Calculated properties

When a freestanding sheet of ZnPS3 (space group R-3) (1L) is calculated with rev-vdW-DF2, the calculated band-gap energy is 2.2 eV. Experiment gives bulk ZnPS3 (C2/m) a band gap of 3.4 eV.
When Co substituting for Cu in Ta4CuGa (space group I422) (1 in 4) is calculated with r²SCAN-L (remark: doubtful: it includes the strain energy of another functional's geometry), the substitutional energy is -0.5 eV.
When Zn5Mg3O8 (space group Pm) is calculated with r²SCAN, the heat of formation is -2.1 eV/atom.
When Pb3MgTe3Se (space group P1) is calculated with Hartree-Fock, the calculated band-gap energy is 5.4 eV.
When a neutral vacant Fr site in CdFrCl3 (space group Pm-3m) (supercell size: 40 atoms) is calculated with GGA-PBEsol (remark: doubtful), the net spin magnetisation per cell is 1 Bohr magnetons.
When a freestanding sheet of Mo3S3SeTe2 (space group Cm) (N = 2 layers) is calculated with rVV10 (remark: doubtful), the ionization energy is 4.2 eV.
We ran r²SCAN on an As-for-Si substitution (next to 8 Mo and 2 P) in Mo10Si5P (space group I422) (site fraction 1/15) and found that its mean density of states in a window of roughly ±0.4 eV centred on EF is 0.686 states/eV per atom.
When magnesium molybdate (space group C2/c) is calculated with rVV10, the heat of formation is -2.5 eV/atom. As measured, MgMoO4 (C2/m) has a formation enthalpy of -1401.2 kJ/mol, or -2.4205 eV/atom (298 K).
We ran PET-OMat-S (machine-learned potential) on the (10-10) surface of Zr3IrGa5 (space group P-62m) (23.0 Å film) and found that its surface energy σ is 1.4 J/m^2.
When a Nb-for-Zn substitution in stannite-type copper zinc germanium sulfide (site fraction 1/5) is calculated with HSE, the calculated widest DOS gap near the Fermi level EF is 1.027 eV and the calculated energy gap between occupied and unoccupied states is 0.000 eV. Measurements on undoped Cu2ZnGeS4 (stannite, I-42m) find a band gap of 2.25 eV (300 K, direct).
When Cl substituting for Te in Hg3Se2Te (space group Cc) (1 in 6) is calculated with r²SCAN, the substitutional energy is -0.4 eV.
We ran HSE on V2Ti2CN3 (space group R-3m) and found that its calculated band-gap energy is 0.0 eV.
When a P-for-Te substitution (site 1 of 2) in Y8BTe4Se3 (space group R-3m) (site fraction 1/8) is calculated with PET-OMat-S (machine-learned potential), the substitutional energy is 0.9 eV.
We ran GGA-PBEsol on TiZr2N (11-20) (space group P63/mmc) (4.8-Å-thick slab) and found that its calculated band-gap energy is 0.0 eV.
We ran r²SCAN on W substituting for Hf (3-fold site) in Hf8CN4 (space group R-3m) (1 in 32) and found that its substitutional energy is 2.1 eV.
When an Al-for-Sn substitution (next to 3 S and 3 Se) in Sn2Hf2S5Se3 (space group P3m1) (site fraction 1/6) is calculated with r²SCAN+D3(BJ), the unit-cell edge length a is 3.660 Å, the lattice parameter c is 24.22 Å, the average distance from the dopant site to its 6 nearest neighbors is 2.523 Å and the change in average atomic volume is -1.524 %.
We ran PET-OMAD-S (machine-learned potential) on In substituting for Zn in MgZnGa (space group P-6m2) (1 in 12) (remark: doubtful: the cell's symmetry or starting geometry may have kept it from a lower structure) and found that its substitutional energy is 0.4 eV.
We ran r²SCAN on Al2Ga2As3Sb (space group Cm) and found that its atomic volume is 24 Å³/atom.
When CsAuZnTe2 (space group Cmme) is calculated with r²SCAN, the calculated widest DOS gap near the Fermi level EF is 1.717 eV and the calculated energy gap between occupied and unoccupied states is 1.717 eV.
When a neutral vacant Co site (6-fold site) in Co5Se8 (space group I-4m2) (supercell size: 26 atoms) is calculated with r²SCAN, the mean density of states in a window of roughly ±0.4 eV centred on EF is 0.534 states/eV per atom.
When a sheet of GaS2 (space group P-1) (3 layers) is calculated with PBEsol+D3, the ionization energy is 5.0 eV.
When a freestanding sheet of Sn4ZrS10 (space group C2/m) (1L) is calculated with r²SCAN+D3(BJ), the average nearest-neighbor distance is 2.564 Å, the height difference Δz between the highest and lowest atoms is 3.005 Å, the unit-cell edge length a is 3.663 Å and the b-axis lattice constant is 31.80 Å.
When a Pt-for-Ir substitution in Ni2Ir (space group I4/mmm) (with 20% platinum) is calculated with LDA, the mean density of states in a window of roughly ±0.4 eV centred on EF is 1.776 states/eV per atom and the near-EF spin polarization is -2.59 %.
We ran mBEEF on an In-for-Au substitution (site 1 of 2) in AgAu3 (space group I4/mmm) (site fraction 1/24) (remark: doubtful: it includes the strain energy of another functional's geometry) and found that its substitutional energy is -0.5 eV.